DFT results

Co2 Ni3 Pd2 (C2/m) | PET-OMat-S (machine-learned potential) | E$_{form}$: 0.04 eV atom⁻¹
CClN (Pmmn), on the lattice of CBrN | HSE06+D3 (remark: doubtful) | directional harmonic mean hole mass ⟨1/m$_{h}$*⟩⁻¹: 4.604 m_0
Cr1 Rh2 Se4 (C2/m), spins up-up-down | r2SCAN meta-GGA (remark: doubtful) | E − E(FM start): -19.48 meV per Cr atom
ordered ScTa$_{0.75}$Nb$_{0.25}$O$_{4}$ (C2) | DFT (PBEsol) | atomic volume: 11.6 Å^3/atom
titanium trisulphide (P2$_{1}$/m) | r2SCAN+D3(BJ) | atomic volume: 18.4 Å^3/atom; vs experimental value: volume 18.12 Å³/atom (293 K, diffraction)
Br2 Ca3 Fe2 O5 (I4/mmm) | rev-vdW-DF2 | electronic density of states near the Fermi level (within about 0.4 eV): 0.448 states/eV per atom | spin polarization near E$_{F}$: -42.38 % | highest spin moment of any atom: 2.745 μ_B
ScCr2B6 (P6/mmm) | DFT (PBEsol) | E$_{form}$: -0.57 eV atom⁻¹
PdSe2 (Pa-3), +5.4% shear strain between [110] and [001] | r2SCAN meta-GGA | ΔE vs. the undeformed cell: 5.247 meV/atom | stress in shear: 1.435 GPa
As1 Sc5 Te4 (Immm) | DFT (PBEsol) | electronic density of states near the Fermi level (within about 0.2 eV): 0.680 states/eV per atom | G$_{Hill}$: 33.58 GPa | VRH Young's modulus: 87.38 GPa | polycrystalline Poisson's ratio ν (Hill average): 0.301 | polycrystalline longitudinal sound velocity: 4.541 km s⁻¹ | speed of sound (shear waves, polycrystal): 2.423 km s⁻¹
C$_{21}$H$_{12}$OTe$_{2}$ (P2/c) | HSE06+D3(BJ) (remark: doubtful: the cells may differ in a second way, such as a distortion that only some of them made, so their differences needn't come from the stated change) | theoretical energy gap: 1.35 eV
zinc tin antimonide (I$\bar{4}$2d), +2.4% uniaxial strain along [110], other dimensions held | DFT (PBEsol) | ΔE vs. the undeformed cell: 4.496 meV/atom | uniaxial stress σ (positive in tension): 1.894 GPa
Ag2BiPO6 (C2/m), on the lattice of Ag2VPO6 | HSE06 hybrid DFT | theoretical minimum vertical band gap: 1.895 eV